DFT results

* MoHfO4 (No. 65), (010) slab: DFT-r2SCAN γ_surf 0.92 J/m²
* AgCo2La2 (No. 127): DFT-r2SCAN volume 22.5 Å³ per atom
* CdZnS2 (P-4m2), (112) surface: DFT-r2SCAN γ_surf 0.48 J/m²
* K5SnAs3 (P21/c): r²SCAN+rVV10 modulus of elasticity in shear 10 GPa, Young's modulus of elasticity 27 GPa
* PdNa2S2 (No. 36), (021) slab: r²SCAN+rVV10 γ_surf 0.55 J/m²
* TiO(SO4) (C2/c): DFT-r2SCAN volume 12.0 Å³ per atom [expt.: TiO(SO4) (Pnma): volume = 12.95 Å³/atom (298 K, diffraction)]
* Al2Zn2Ti3 (No. 139): DFT-r2SCAN (remark: the magnetic order is undecided) maximum magnetic moment on an individual atom 0.79 μ_B, saturation magnetisation μ_0M_s 0.00 T, Fermi-level spin polarization magnitude 0.00 %, energy gain of the FM state over the most stable alternative spin configuration 0.0 meV per magnetic atom
* AgBaSF (No. 129): the RPA on the volume (on r²SCAN's orbitals) RPA atomic volume 20.86 Å³ per atom
* Ni17Zr2 (No. 194): DFT-r2SCAN maximum magnetic moment on an individual atom 0.59 μ_B, saturation magnetisation μ_0M_s 0.39 T, Fermi-level spin polarization magnitude 63 %, energy gain of the FM state over the most stable alternative spin configuration 12 meV per magnetic atom
* Co3YB2 (No. 191), no spin: DFT-r2SCAN formation energy from the elements -0.39 eV/atom
* CaCuBi (P63/mmc), compare: mixture: DFT-PBEsol PBEsol equilibrium volume 23.97 Å³ per atom, PBEsol formation energy -0.491 eV/atom
* CaBe2Ge2-type Pd2SrSb2: DFT-r2SCAN volume 23.5 Å³ per atom